formula  space group  method  remark  result  experiment
LuAsO4  I41/amd  HSE  -  calculated E_g (direct) 5.98 eV; calculated band gap with SOC 5.98 eV  -
Al2GeTe  I-42d  a search for surface states (r2SCAN)  may differ on a face or cut of like energy  calculated total in-gap energy width of surface states 0.49 eV; calculated extension of filled surface states into the gap from the valence band edge 0.01 eV; calculated in-gap extent of unoccupied surface states below the bulk CBM 0.49 eV  -
MgNiHfTi3O10  P2/m  HSE  -  calculated E_g (direct) 3.55 eV; ρ 5.00 g/cm^3; formation energy with respect to competing phases 42 meV/atom  -
Sc2Cs5Te4  P-3m1  r2SCAN+rVV10  the magnetic order is undecided  magnetic moment per atom 0.2 μB/atom  -
Cu3TaPo4  P-43m  r²SCAN  -  ρ 8.85 g/cm^3; formation energy with respect to competing phases -18 meV/atom; E_coh 3.61 eV atom⁻¹  -
Pt2VN  R3m  r²SCAN  -  bulk elastic modulus 241 GPa  -
Bi4Rh3(1 0 -1) surface  C2/m  r²SCAN  -  electron work function 4.1 eV  -
KSi  I41/acd  r2SCAN+rVV10  -  volume per atom 29 Å3/atom  KSi (P-43n): volume = 31.40 Å³/atom (293 K, diffraction)
Ru4WSc3  R-3m  r²SCAN  -  bulk elastic modulus 192 GPa  -
TaIrBa2O6  Fm-3m  GGA-PBEsol  -  bulk elastic modulus 193 GPa  -
CdBiSbO6  P312  HSE  -  volume per atom 13 Å3/atom  -
AuAl7F24  I4/m  r2SCAN0  -  magnetic moment per atom 0.0 μB/atom  -
Hf6CN2  P-31m  r²SCAN  -  bulk elastic modulus 172 GPa  -
GaMg2CuSe4  I-42m  r²SCAN  -  formation energy -1.0 eV atom⁻¹  -
Ta3AgBa4O12  R-3m  r²SCAN  -  volume per atom 15 Å3/atom  -
LiAl5As4Te2  Pmc21  r2SCAN+rVV10  -  volume per atom 25 Å3/atom  -
BeGeO3  P63cm  r2SCAN, averaged at 300 K, over all directions  -  average effective mass of holes 4.33 m₀  -
Nb2BaO4  Cmm2  r²SCAN  -  formation energy -2.8 eV atom⁻¹  -
ordered Ga0.5Al0.5GeTe0.25Se0.75  P2/m  r2SCAN+rVV10  -  ρ 4.67 g/cm^3; formation energy with respect to competing phases 26 meV/atom; E_coh 3.83 eV atom⁻¹  -
SnYSi  Cmcm  r²SCAN  -  bulk elastic modulus 73 GPa  -
Fe2Mn4V5  R-3m  r²SCAN  -  site magnetic moment (max.) 2.72 μ_B; magnetization 0.35 T; magnitude of the spin polarization at the Fermi level 27 %  -
SnGa25CaAs27  R3m  r2SCANh  -  calculated E_g 1.2 eV  -
ScAl31N32  P-43m  r²SCAN  -  formation energy -1.6 eV atom⁻¹  -
TaCo2Ru  P4/mmm  r²SCAN  -  magnetic moment per atom 0.0 μB/atom  -